First-principles data

- Sc<sub>2</sub>GeO<sub>5</sub> (space group C2/c, #15), temperature: 300: HSE06 BTE-calculated κ<sub>latt</sub> in the direction of easiest heat flow at 300 K (DFT-HSE06) 10.73 W/mK, direction-averaged LTC in the isotopically pure limit at 300 K (phonon BTE at the HSE06 level) 9.92 W/mK, four-phonon scattering fraction for heat-carrying phonons at 300 K (BTE, HSE06) 3.0 %, phonon MFP at 50% of cumulative κ<sub>L</sub> at 300 K from the HSE06 Boltzmann transport equation 81.7 nm
- Nd4O4Se3 (space group Amm2): HSE06+D3 (remark: 4f levels left out) calculated minimum direct energy gap 2.35 eV; vs measured: band gap = 1.87 eV (diffuse reflectance)
- Ta<sub>2</sub>Cu<sub>3</sub>O<sub>8</sub> (space group P-1, #2): r²SCAN+U largest site-resolved magnetic moment 0.72 Bohr magnetons, μ_0M_s 0.00 T, FM stabilisation energy against the most favourable competing order -6 meV per magnetic atom
- Mn3Pd7 (space group Cmmm): r²SCAN+rVV10 (remark: the magnetic order is undecided) largest site-resolved magnetic moment 4.17 Bohr magnetons, μ_0M_s 0.38 T, absolute spin polarisation at the Fermi level 6 %, FM stabilisation energy against the most favourable competing order -56 meV per magnetic atom
- copper (Cu): PBEsol shear modulus μ 60 GPa, Young's modulus of elasticity 161 GPa; vs measured: shear modulus = 48.3 GPa (293 K, isotropic aggregate), Young's modulus = 124 GPa (fcc)
- BiInTe2 (space group R-3m): r²SCAN+rVV10 phonon mean free path at which the normalized cumulative κ<sub>L</sub> reaches 0.5 (BTE with r2SCAN, T = 300 K) 9.4 nm, four-phonon scattering fraction for heat-carrying modes at 300 K from the Boltzmann transport equation with r2SCAN 16.1 %
- zincblende magnesium telluride: a model fitted to full electron-phonon transport (PBEsol, on bands fitted to HSE06's, with spin-orbit coupling) peak p-type power factor (PF) 7 μW/(cm K²)
- ullmannite-type PdSbSe: PBEsol shear modulus μ 37 GPa, Young's modulus of elasticity 98 GPa
- cristobalite-like germanium(IV) selenide (space group I-42d, #122): r²SCAN+rVV10 BTE-calculated LTC along the a axis at 300 K using r2SCAN 3.02 W/mK, b-axis lattice thermal conductivity at 300 K from the Boltzmann transport equation with r2SCAN 3.02 W/mK, κ<sub>L</sub>,c(300 K) from DFT (r2SCAN) + phonon BTE 4.75 W/mK, phonon mean free path at which the normalized cumulative κ<sub>L</sub> reaches 0.5 (BTE with r2SCAN, T = 300 K) 27.5 nm, directionally averaged lattice thermal conductivity κ<sub>l</sub> at 300 K for a monoisotopic composition (Peierls–Boltzmann equation, r2SCAN) 3.72 W/mK, four-phonon scattering fraction for heat-carrying modes at 300 K from the Boltzmann transport equation with r2SCAN 12.0 %
- calcium orthoarsenate (Ca<sub>3</sub>(AsO<sub>4</sub>)<sub>2</sub>) (space group P2<sub>1</sub>/c, #14): the Bethe-Salpeter equation for an X-ray absorption spectrum (on r²SCAN's bands) (remark: at one of O's 8 sites) X-ray absorption cross section at the first maximum of the oxygen K edge from the Bethe–Salpeter equation 2.06 Mb
- Ba3Pt4As4 (space group Immm): r2SCAN V/N 24 A^3/atom
- gamma-lithium aluminium oxide: Boltzmann equation in r²SCAN r2SCAN BTE coherent share of κ<sub>lat</sub> at 300 K 3.00 %, r2SCAN Boltzmann-transport lattice thermal conductivity anisotropy (highest/lowest direction) at 300 K 1.25, lattice thermal conductivity along the least conductive direction at 300 K (BTE, r2SCAN) 17.24 W/mK, average frequency-normalised phonon linewidth at 300 K (Boltzmann transport, r2SCAN) 1.20 %, directionally averaged lattice contribution to the thermal conductivity at 300 K (DFT, r2SCAN) 18.7 W/mK; vs measured: thermal conductivity = 13.5 W/(m K) (300 K, experimental value quoted from Ortiz et al.)
- MgZn2Se3 (space group Imm2), temperature: 300: Boltzmann equation in PET-MAD, on a structure that the potential relaxed and DFT didn't relative coherence contribution to the lattice thermal conductivity at 300 K (BTE, machine-learned potential) 0.63 %, fractional four-phonon scattering rate Γ<sub>4</sub>/Γ<sub>tot</sub> of heat-carrying phonons at 300 K from the Boltzmann transport equation (BTE) using an ML interatomic potential 14.1 %, phonon mean-free-path at a normalised accumulated thermal conductivity of 0.5 at 300 K (Peierls–Boltzmann equation, ML interatomic potential) 157.7 nm, κ<sub>L</sub> along a at 300 K (MLIP, BTE) 14.21 W/mK, κ<sub>L</sub> along b at 300 K (BTE, MLIP) 15.82 W/mK, c-axis lattice thermal conductivity at 300 K from the Boltzmann transport equation with a machine-learned potential 14.62 W/mK; vs measured: MgZn2Se3 (alloy, P63mc): thermal conductivity = 2.287 W/(m K) (295 K, photopyroelectric calorimetry)
- MnTi2S6 (space group P-31m): r2SCAN V/N 20 A^3/atom
- chalcopyrite lithium selenoindate: G₀W₀@r²SCAN, with spin-orbit coupling where it matters, at 300 K G0W0 hole density-of-states effective mass 0.92 m_e
- NiMnAs (space group Pnma, #62): r2SCAN mass per unit volume 7.53 g/cc, decomposition energy (negative if stable) 17 meV per atom, cohesive energy E<sub>c</sub> 3.98 eV atom⁻¹, DOS at the Fermi level 0.24 per eV per atom